Calculated properties

When LaNbSe4 (I41/a) (-3% biaxial strain in the (001) plane) is calculated with PET-MAD-S 1.6 (machine-learned potential), the V/N is 28 Å³/atom.
We ran SevenNet-0 (machine-learned potential) on SrCa$_{6}$Pb (P4/mmm) and found that its V/N is 39 Å³/atom.
We ran MACE-MPA-0 (machine-learned potential) on Pt$_{3}$NiGeSi$_{3}$ (Pm) (-1.6% biaxial strain in the (001) plane) and found that its V/N is 15 Å³/atom.
We ran SevenNet-l3i5 (machine-learned potential) on alpha-quartz SiO$_{2}$ (P3$_{1}$21) (-2% uniaxial strain along [0001]) and found that its V/N is 13 Å³/atom. When unstrained SiO2 (P3221) is measured, the volume is 12.58 Å³/atom (298 K, diffraction).
We ran DFT (PBE) on L12 FeNi$_{3}$ (+1.5% uniaxial strain along [111]) and found that its V/N is 11 Å³/atom. Experiment gives unstrained FeNi3 (Pm-3m) a volume of 11.14 Å³/atom (diffraction).
When CaZrSn$_{2}$Si$_{2}$ (Imm2) is calculated with DFT (PBE), the V/N is 24 Å³/atom.
We ran r2SCAN meta-GGA on Ti$_{2}$Co$_{2}$GeSi (P-6) (+3% uniaxial strain along [0001]) and found that its V/N is 13 Å³/atom.
We ran DFT (PBEsol) on Ba$_{2}$ZrTaO$_{6}$ (P4/mmm) and found that its V/N is 14 Å³/atom.
We ran DFT (PBEsol) on In$_{3}$AlGa$_{2}$P$_{6}$ (P31m) (-1% biaxial strain in the (0001) plane) and found that its V/N is 22 Å³/atom.
We ran PET-OMat-S+D3(BJ) (machine-learned potential) on InSbSeTe$_{2}$ (R3m) (+1.5% uniaxial strain along [1-100]) and found that its V/N is 29 Å³/atom.
When Tl$_{3}$PBr$_{6}$ (Fm-3m) (at 1 GPa) is calculated with DFT (PBE), the V/N is 34 Å³/atom.
When Zr$_{2}$Nb$_{2}$MoC$_{5}$ (R-3m) is calculated with PET-OMat-S (machine-learned potential), the V/N is 12 Å³/atom.
When SnSTe (P-6m2) is calculated with PBE+D3(BJ), the V/N is 25 Å³/atom.
When InGa2Bi3 (P3m1) (+1.5% biaxial strain in the (10-10) plane) is calculated with PET-OMAD-S (machine-learned potential), the V/N is 34 Å³/atom.
We ran SevenNet-l3i5 (machine-learned potential) on ordered Sn$_{0.5}$Ge$_{0.5}$ (Pmma) and found that its V/N is 29 Å³/atom.
When CoNi3Ge2Si2 (Pm) (+1.5% biaxial strain in the (001) plane) is calculated with PET-MAD-S 1.6 (machine-learned potential), the V/N is 13 Å³/atom.
We ran DFT-LDA on rutile-type ZrO$_{2}$ (P4$_{2}$/mnm) and found that its V/N is 12 Å³/atom. In the lab, ZrO2 (P21/c) shows a volume of 11.74 Å³/atom (diffraction).
We ran DFT (PBE) on K2LiOs2O6 (R-3) (-1.6% uniaxial strain along [0001]) and found that its V/N is 14 Å³/atom.
We ran PET-OMat-S (machine-learned potential) on BaCrO$_{2}$ (P4/mmm) (-3% biaxial strain in the (001) plane) (remark: doubtful: it relaxed to a cell whose proportions differ from the given one's by over 8%) and found that its V/N is 16 Å³/atom.
When In$_{3}$AlP$_{2}$As$_{2}$ (Cm) is calculated with DFT (PBEsol), the V/N is 25 Å³/atom.
When CoNiGe$_{2}$ (Pmn2$_{1}$) (-1% biaxial strain in the (001) plane) is calculated with PET-OMAD-S (machine-learned potential), the V/N is 13 Å³/atom.
We ran vdW-DF2 on WVO$_{4}$ (Cmmm) (spins ferromagnetic) and found that its V/N is 11 Å³/atom.
We ran revPBE+D3 on CdZnO2 (P3m1) (+1.5% biaxial strain in the (10-10) plane) and found that its V/N is 15 Å³/atom.
When CsSnClI$_{2}$ (Pmmm) is calculated with DFT (PBEsol), the V/N is 41 Å³/atom.